Computed values

CaBeSi (P-6m2) by r2SCAN -> volume per atom 19.1 Å³/atom
Cu(AsF6)F (Imma) by r2SCAN -> volume per atom 14.0 Å³/atom
LaAl3 (Pm-3m), NM calculation by r2SCAN+rVV10 -> volume per atom 21.7 Å³/atom
Bi(CO3)(OH) (P2_12_12_1) by HSE06 -> volume per atom 11.9 Å³/atom
Ta3Be2 (P4/mbm) by r2SCAN -> volume per atom 14.1 Å³/atom
CaY3 (Pm-3m) by r2SCAN+rVV10 -> volume per atom 35.3 Å³/atom
Na2ScIO6 (R-3) by r2SCAN -> volume per atom 11.7 Å³/atom
CICl3 (R3m) by rev-vdW-DF2 -> volume per atom 30.9 Å³/atom
LaIr2Sn2 (I4/mmm) by LDA -> volume per atom 21.1 Å³/atom
La4S2O4(SO4) (C222) by r2SCAN+D4 -> volume per atom 16.6 Å³/atom
Ta5VRu2 (I4/mmm) by r2SCAN+rVV10 -> volume per atom 16.0 Å³/atom
LaLuCuSbTe2 (Cmcm) by r2SCAN+rVV10 -> volume per atom 27.4 Å³/atom
Ir2HgTe (P-6m2) by r2SCAN+rVV10 -> volume per atom 19.3 Å³/atom
K3Ag3Bi2 (R-3m) by r2SCAN+rVV10 -> volume per atom 31.0 Å³/atom
ScAs (P63/mmc) by r2SCAN -> volume per atom 20.9 Å³/atom; vs measured: ScAs (Fm-3m): volume 20.39 Å³/atom (diffraction)
Be2AlB2 (P-3m1) by r2SCAN -> volume per atom 9.4 Å³/atom